Simulation summary

crystal; space group; system; theory; remark; result; experimental value
ordered In0.75Al0.25N; Pm; neutral nitrogen vacancy (V_N) (site 1 of 4), 32-atom supercell; DFT (PBE); -; "mean outward shift of the defect site's first shell of neighbours 0.127 Å; largest shift of a host atom 0.416 Å"; -
SnSSe; P3m1; 2D sheet, 2-layer slab; LDA (VWN); -; calculated band gap 0.68 eV; SnSSe (alloy, P-3m1): band gap 1.59 eV (nanostructure, diffuse reflectance)
RuPt; R-3m; under +1% of biaxial strain in the (0001) plane ({111} on the underlying cubic axes); vdW-DF-cx; -; density of states within about 0.4 eV of the Fermi level 1.303 states/eV per atom; -
SnGeSb2Te2Se3; Cm; -; DFT (r2SCAN); -; energy of mixing from SnGeSb2Te5 and SnGeSb2Se5 in the Cm structure 3.802 meV/atom; -
LuOF; R-3m; (0001) slab, 18.6 Å thin film; SevenNet-l3i5 (machine-learned potential); -; surface energy 1.14 J/m2; -
CdTe; -; (110) slab, 4.6 Å thin film; DFT (PBEsol); -; ionization potential 5.37 eV; ionisation energy 5.8 eV ((110) face)
ordered Sn0.0625Ge0.0625Si0.875; Amm2; -; TPSS; doubtful: it includes the strain energy of another functional's geometry; energy of mixing from GeSi7 and SnSi7 in the Pmm2 structure 3.398 meV/atom; -
AlBN2; R3m; germanium atom occupying an aluminum lattice site (Ge_Al), 1-in-7 replacement; DFT-LDA; doubtful; "net spin moment of the cell 0.000 μB; largest spin moment on one atom 0.000 μB"; -